Simulation summary

NiCoPt2O6 [R3] by r2SCAN+U → incompressibility 220 GPa
Na2RhGeO6 [R3] by r²SCAN → D_calc 4.48 g/cc, decomposition energy ΔE_d (compound minus competing phases) 104 meV per atom, cohesive energy (E_coh) 4.21 eV atom⁻¹
YCo9Si4 [I4/mcm] by r²SCAN (remark: the magnetic order is undecided) → maximum local magnetic moment 1.65 Bohr magnetons, saturation magnetic polarisation J_s 0.70 T, modulus of the electron spin polarization P(E_F) 58 %; vs lab value: saturation moment per atom = 0.1143 μB (polycrystal, 2 K, magnetisation)
GdScSb [P4/nmm] by GGA-PBE → maximum local magnetic moment 7.09 Bohr magnetons, saturation magnetic polarisation J_s 1.03 T, modulus of the electron spin polarization P(E_F) 38 %, ferromagnetic stabilization energy relative to the lowest competing magnetic order 14 meV per magnetic atom
Sc2Zr2NS3 [R3m] by r²SCAN → shear modulus μ 98 GPa, Young's modulus of elasticity 240 GPa
B8Se12S3I6 [P21/m] by r²SCAN → net magnetization 0.00 Bohr magnetons per atom
ScMn4Zn4Ga4 [I4/mmm] by r²SCAN → maximum local magnetic moment 3.48 Bohr magnetons, saturation magnetic polarisation J_s 0.00 T, modulus of the electron spin polarization P(E_F) 0.0 %, ferromagnetic stabilization energy relative to the lowest competing magnetic order -63.2 meV per magnetic atom
Fe2ZnP2 [P-4m2] by r2SCAN+rVV10 → maximum local magnetic moment 2.51 Bohr magnetons, saturation magnetic polarisation J_s 0.00 T, modulus of the electron spin polarization P(E_F) 0.0 %
Sc5TiGa3 [P6322] by GGA-PBE → heat of formation -0.45 eV atom⁻¹
ZrI2 [P-1] by r2SCAN+D3 → D_calc 5.81 g/cc, decomposition energy ΔE_d (compound minus competing phases) 34 meV per atom
VMnFe2Sb2 [P-4m2] by r2SCAN+rVV10 → maximum local magnetic moment 3.85 Bohr magnetons, saturation magnetic polarisation J_s 0.23 T, modulus of the electron spin polarization P(E_F) 98 %
ZrSe2S [Pnma] by r²SCAN → mean atomic volume 23.6 Å3/atom